NiCu2Mn2O6 (nickel copper manganese oxide) (#146) by r2SCAN meta-GGA -> average electron effective mass 1.24 m0
Sr3RuFe2O9 (strontium ruthenium iron oxide) (#164), (11-20)-plane biaxial strain: +0.5% by HSE06 hybrid DFT -> magnetic moment per atom 0.80 μ_B/atom
Ti5Cu6Al intermetallic (#71), (010)-plane biaxial strain: -0.8% by PBEsol+DMFT -> largest lasting magnetic moment of any d shell in the paramagnetic regime 0.714 μ_B, largest instantaneous d-shell magnetic moment 1.759 μ_B, mass enhancement m*/m 1.486
WMoSi3C5 (R3m) by MACE-MPA-0 (machine-learned potential) (remark: without LO-TO splitting) -> highest optical phonon frequency at Γ 710 cm-1
BaYCuTe3 (barium yttrium copper telluride) (#63) by r2SCAN meta-GGA -> unit cell dimension a 4.437 Å, unit-cell edge length b 14.93 Å, unit-cell parameter c 11.43 Å, density 5.901 g/cc, mean distance to the closest neighbouring atom 2.858 Å; vs measured: a = 4.401, b = 14.706, c = 11.287 Å (diffraction, on the paper's own axes)
TaW7 intermetallic (#65) by r2SCAN meta-GGA -> K_0 305 GPa
CsNa2SbSe4 (#121), uniaxial ε_[100] = +1.6%, ε_⊥ = 0 by HSE06 hybrid DFT -> calculated band gap 2.74 eV
LaNi2S4 (lanthanum nickel sulfide) (#88), ferromagnetic (110) sheets with alternating magnetization by HSE06 hybrid DFT (remark: doubtful: the cells may differ in a second way, such as a distortion that only some of them made, so their differences needn't come from the stated change) -> total energy relative to the FM-initialised calculation -141.7 meV per Ni atom
Cu5Ni intermetallic (#123) by r2SCAN meta-GGA -> calculated band gap 0.00 eV
CsTlRuCl6 (cesium thallium ruthenium chloride) (#216) by r2SCAN meta-GGA -> atomic volume 27.9 Å^3/atom
Mo3VS2Se6 (#6), under biaxial strain of +2.4% in the (001) plane, other dimensions fixed by r2SCAN+D3(BJ) -> mean distance to the closest neighbouring atom 2.484 Å, minimum first-shell coordination distance d_min of V 2.479 Å, maximum first-shell V–neighbour separation r_max 2.503 Å
YAu2Zn5 intermetallic (#71) by r2SCAN-L -> calculated band gap 0.00 eV
Mg3In2Sn3 (Immm) by PET-OMAD-S (machine-learned potential) -> K_0 45 GPa
Fe6SiGe (#123), spin-polarized, FM by r2SCAN meta-GGA -> electronic density of states near the Fermi level (within about 0.2 eV) 0.661 states/eV per atom, spin polarization P close to the Fermi level -35.63 %, largest local magnetic moment (spin contribution) 2.652 μ_B
BaNdV2O5 (P4/mmm), on the lattice of BaNdMn2O5 by PBEsol+SOC -> magnetic moment per atom 0.44 μ_B/atom
SnPtNi6 intermetallic (#123) by SOGGA -> magnetic moment per atom 0.24 μ_B/atom
cubic double perovskite barium zinc tungstate by DD-RSH-CAM -> calculated band gap 5.35 eV
TiRu8 (I4/mmm) by r2SCAN meta-GGA -> electronic density of states near the Fermi level (within about 0.2 eV) 1.062 states/eV per atom
Rh5Co (P2/m), spins parallel by r2SCAN meta-GGA -> largest local magnetic moment (spin contribution) 2.301 μ_B
SrMg2Cd6 intermetallic (#71) by GGA-PBEsol -> ΔE_f -0.15 eV per atom
MgCd5Se2Te4 (#156) by HSE06 hybrid DFT -> calculated E_g (direct) 1.284 eV
C22H25Br2NO2S2Si (#2) by rVV10 -> atomic volume 10.7 Å^3/atom; vs measured: volume = 11.69 Å³/atom (293 K, diffraction)
CoNiCu3 intermetallic (#8) by EAM (force field) -> Voigt–Reuss–Hill shear modulus 59.86 GPa, Hill-averaged Young's modulus 156.7 GPa, highest phonon frequency at q = 0 for the cell used in the calculation 289.3 cm-1, energy relative to the ordered I4mm structure 0.024 meV/atom, Poisson's ratio ν_H in the Hill approximation 0.308, longitudinal wave velocity of the polycrystalline aggregate 4.931 km/s
CaLaPd2Si4 (calcium lanthanum palladium silicide) (#38) by GGA-PBEsol -> minimum optical phonon frequency ω_min at the Γ point (imaginary modes negative) 77.24 cm-1
Be2HgSSe2 (#36) by r2SCAN meta-GGA -> average electron effective mass 0.28 m0
Cu6Si2O7 (#13) by SevenNet-0 (machine-learned potential) -> minimum optical phonon frequency ω_min at the Γ point (imaginary modes negative) -34.15 cm-1
VSn4S10 (vanadium tin sulfide) (#164) by rev-vdW-DF2 -> electronic density of states near the Fermi level (within about 0.4 eV) 0.213 states/eV per atom, spin polarization P close to the Fermi level 77.97 %, largest local magnetic moment (spin contribution) 1.238 μ_B
Ca2LaInCu2Se6 (#6) by HSE06 hybrid DFT -> density 5.238 g/cc, mean distance to the closest neighbouring atom 2.688 Å, unit cell dimension a 8.466 Å, unit-cell edge length b 4.049 Å, unit-cell parameter c 8.837 Å, conventional unit cell angle β 102.0 deg
Cs2RbIrO6 (Fm-3m) by GGA-PBEsol -> average electron effective mass 1.09 m0
MgZn2Bi2 intermetallic (#164) by PET-OMAD-S (machine-learned potential) -> atomic volume 24.9 Å^3/atom
HfTaS2Se2 (C2/m), -2.25% biaxial strain in the (100) plane by r2SCAN+D3(BJ) -> maximum first-shell S–neighbour separation r_max 2.508 Å, relative change in the (100) interplanar spacing 0.886 %
Rb2LiNiF6 (rubidium lithium nickel fluoride) (#225), ferromagnetic (001) sheets with alternating magnetization by GGA-PBEsol -> magnetic moment per atom 0.00 μ_B/atom